DFT results

When YScTa2O8 (#3) is calculated with GW (G0W0 from r2SCAN), the calculated E_gap is 6.15 eV.
We ran PET-MAD-S 1.6 (machine-learned potential) on Ba4SSe3 (#166) and found that its ΔE_f is -2.43 eV atom⁻¹.
When a (110)-oriented surface of Ba3Mg4La (#123) (slab thickness = 8.8 Å) is calculated with r2SCAN, the electron work function is 2.67 eV.
When a neutral Zr-on-Mg antisite defect (Zr_Mg) (site 1 of 2) in Mg4ZrNb3N8 (#166) (32-atom supercell, referenced to the pure elements) is calculated with SCAN (remark: doubtful: it includes the strain energy of another functional's geometry), the formation energy is -1.41 eV.
We ran r2SCAN+D3(BJ)-ATM on Sb substituting for Os in Cs2K2OsO4 (C2/m) (1 in 4) and found that its substitution energy is 0.81 eV.
When Cs2SnBr4I2 (#139) is calculated with HSE06, the length of lattice vector a is 8.171 Å, the cell length c is 11.22 Å, the crystal density is 4.246 g/cm^3, the ⟨d_NN⟩ is 2.991 Å and the smallest interatomic separation is 2.634 Å.
When a thin (10-10)-oriented layer of Zr8NO2 (thickness t ≈ 12 Å (ordered-cell indices)) is calculated with HSEsol, the calculated E_gap is 0.00 eV.
When CaMg5La4 (P4/mmm) is calculated with HSE06, the calculated E_gap is 0.00 eV.
When a (100)-oriented surface of HfTaC2 (#129) (slab thickness = 4.8 Å) is calculated with PBEsol, the ⟨d_NN⟩ is 2.183 Å, the film thickness measured between the outermost atomic centers is 3.255 Å and the smallest interatomic separation is 2.125 Å.
We ran HSE06 on NbWTi4Si2C8 (#6) and found that its DOS near E_F (about ±0.4 eV) is 0.182 states/eV per atom.
When a (010)-oriented surface of TiIrGe (#62) (slab thickness = 3.9 Å) is calculated with HSE06, the calculated E_gap is 0.00 eV. When bulk TiIrGe (Pnma) is measured, the band gap is 0 eV (a metal, no gap).
We ran PET-OMAD-S (machine-learned potential) on Mg2Zn3Ga4 (#69) and found that its lowest q = 0 optical phonon frequency ν_opt (minus sign if imaginary) is 30.77 1/cm.
We ran AM05 on a (001)-oriented surface of Na3NbSe4 (#217) (slab thickness = 18.4 Å) and found that its electron affinity is 4.23 eV.
When a (001)-oriented surface of TiNbSi4 (#12) (slab thickness = 7.2 Å) is calculated with MACE-MPA-0 (machine-learned potential), the E_surf is 1.89 J/m².
We ran mBEEF on a neutral In monovacancy (V_In) (10-fold site) in Zr2In9 (#147) (33-atom host supercell, In-rich regime) (remark: doubtful: it includes the strain energy of another functional's geometry) and found that its formation energy is 0.37 eV.
When a (100)-oriented surface of Zn2InAl2 (#139) (slab thickness = 4.0 Å) is calculated with PBEsol, the E_surf is 0.97 J/m².
We ran rev-vdW-DF2 on a (11-20)-oriented surface of Hf4C2AsSe (#187) (slab thickness = 5.1 Å) and found that its electron work function is 3.96 eV.
When the (101) surface of PtAu5Ag4 (P4/mmm) (11.3 Å film) is calculated with HSE06 (remark: doubtful: it includes the strain energy of another functional's geometry), the E_surf is 1.03 J/m².
We ran PET-OMat-S (machine-learned potential) on TiMnCo2 (#123) (remark: doubtful: the cell and its end members may not have kept one structure) and found that its mixing enthalpy with respect to Pm-3m TiCo and Pm-3m MnCo is -72.29 meV/atom.
We ran r2SCAN on Sc6Pt4AlGa (#12) and found that its ΔE_f is -1.12 eV atom⁻¹.
When the (11-20) surface of NiCu3Al3 (R3m) (4.0 Å film) is calculated with HSE06, the calculated E_gap is 0.00 eV.
When HfTiCo2Cu2Al2 (#115) is calculated with HSE06, the DOS near E_F (about ±0.4 eV) is 0.561 states/eV per atom.
We ran mBEEF on a neutral Cd monovacancy (V_Cd) in BeCdSSe (#156) (36-atom supercell, referenced to the pure elements) (remark: doubtful: it includes the strain energy of another functional's geometry) and found that its formation energy is 1.80 eV.
When a (010)-oriented surface of Bi3PS3 (#11) (slab thickness = 10.2 Å) is calculated with LDA (remark: doubtful: it includes the strain energy of another functional's geometry), the E_surf is 0.70 J/m².
We ran r2SCAN on substitutional Zn on the Si site (Zn_Si) (4-fold site) in La2TiRh4Si3 (#21) (substituted fraction x = 1/9) and found that its DOS near E_F (about ±0.4 eV) is 0.667 states/eV per atom.
When Cd4HgSe2Te3 (Cm) is calculated with CAM-B3LYP, the calculated widest gap in the density of states around E_F is 3.006 eV and the calculated energy gap between occupied and unoccupied states is 3.006 eV.
When a (010)-oriented surface of HfZr3N2 (#38) (slab thickness = 3.8 Å) is calculated with r2SCAN+SOC (remark: doubtful: it includes the strain energy of another functional's geometry), the E_surf is 2.19 J/m².
When Mg2LaZn4 (#139) is calculated with PBEsol+D3(BJ) (remark: doubtful), the DOS near E_F (about ±0.2 eV) is 0.444 states/eV per atom.
We ran PBEsol on In2TiO3 (#62) and found that its mean atomic volume is 17.1 Å³/atom.
When Zr5S2 (C2/c) is calculated with PBEsol, the lowest q = 0 optical phonon frequency ν_opt (minus sign if imaginary) is 87.78 1/cm.
When the (100) surface of CoIn2 (Fddd) (6.4 Å film) is calculated with HSE06, the net spin moment is 0.58 μB per atom.
When a (100)-oriented surface of ZrCo4Ge6 (#121) (slab thickness = 9.2 Å) is calculated with LDA (remark: doubtful: it includes the strain energy of another functional's geometry), the E_surf is 2.15 J/m².